First-principles data

Compound; Symmetry; Case; Functional; Remark; Volume [Å³ per atom]; expt.
CaCdSn2; P4/mmm; -; revTPSS; -; 24.8; -
Ni2CuAl5; Pm, no. 6; -; PBE; -; 13.7; -
Zn5SeTe4; I-4, no. 82; -; PBEsol; -; 26.8; -
In2BAs3; P3m1, no. 156; +2% (0001) biaxial strain; PET-OMAD-S (machine-learned potential); -; 23.9; -
ZnSiO3; C2/m, no. 12; -; rigid-ion Morse (force field); doubtful: it relaxed to a cell whose proportions differ from the given one's by over 8%; 10.8; ZnSiO3 (C2/c): volume = 11.05 Å³/atom (diffraction)
SnWO5; I4mm, no. 107; -; PW91; -; 19.3; -
TiNbCuAl5; P4/mmm, no. 123; -2% (001) biaxial strain; PBEsol; -; 14.9; -
Ta3IrSi4; Pm, no. 6; -; r²SCAN; -; 15.1; -
TlInNP; R3m, no. 160; P = 3 GPa; SevenNet-l3i5 (machine-learned potential); -; 20.7; -
MnP-type PtSi; -; -; PET-OMat-S (machine-learned potential); -; 15.3; volume = 14.95 Å³/atom (diffraction)
TaW2Mo2; C2/m; -; EAM (force field); -; 16.2; -
KInSe2; I-42d; -; PBEsol; -; 31.7; KInSe2 (C2/c): volume = 31.17 Å³/atom (diffraction)
CrS; P63/mmc, no. 194; -; LDA; -; 12.4; volume = 14.81 Å³/atom (diffraction)
Pb2HgSe3; Immm; -; PBE; -; 28.2; -
RuCo2NiSi8; C2/m, no. 12; -; GFN1-xTB (tight binding); -; 14.6; -
TaNbO4; Cmmm; -; PBE; -; 12.0; -
WMo2ReS8; Cm, no. 8; -3% [010] uniaxial strain; GFN1-xTB (tight binding); doubtful: it relaxed to a cell whose proportions differ from the given one's by over 8%; 17.2; -
rutile TiO2; P42/mnm, no. 136; -; PBEsol; -; 10.4; volume = 10.41 Å³/atom (diffraction)
Si2CGe; Cm, no. 8; -2.4% [100] uniaxial strain; LDA; -; 14.4; -
SnC; P63mc, no. 186; -; MACE-MPA-0 (machine-learned potential); -; 16.1; -
zincblende GaP; -; -; r²SCAN; -; 20.2; volume = 20.24 Å³/atom (diffraction)
NiCu5; P4/mmm, no. 123; -; MEAM (force field); -; 11.6; -
ZrNb2N3; P-3m1, no. 164; P = 8 GPa; PBEsol; -; 10.6; -
ZrSiO4; P63mc, no. 186; +1% (0001) biaxial strain; rigid-ion Morse (force field); -; 24.6; unstrained ZrSiO4 (I41/amd): volume = 10.90 Å³/atom (diffraction)
MoAg; Cmmm, no. 65; -2.4% [100] uniaxial strain; MACE-MPA-0 (machine-learned potential); -; 16.6; -
orthorhombic BiNiO3; -; -; LDA; -; 10.7; -
Co2Cu3; R-3m, no. 166; +3% (0001) biaxial strain; PBEsol; -; 11.4; -
InVP2Cl2; Pm, no. 6; -0.5% (100) biaxial strain; rev-vdW-DF2; -; 20.9; -
Zn4SSe3; P3m1, no. 156; -; PET-MAD-S 1.6 (machine-learned potential); -; 22.0; -
K2AgGaCl6; Fm-3m; -0.5% biaxial strain in the (111) plane; PET-OMAD-S (machine-learned potential); -; 24.8; -
w-BN; P63mc, no. 186; -; PET-OMat-S (machine-learned potential); -; 6.0; BN (F-43m): volume = 5.91 Å³/atom (diffraction)
WS2; P63/mmc, no. 194; +1% (0001) biaxial strain; PBE+D3(BJ); -; 17.7; unstrained WS2 (P63/mmc): volume = 17.68 Å³/atom (diffraction)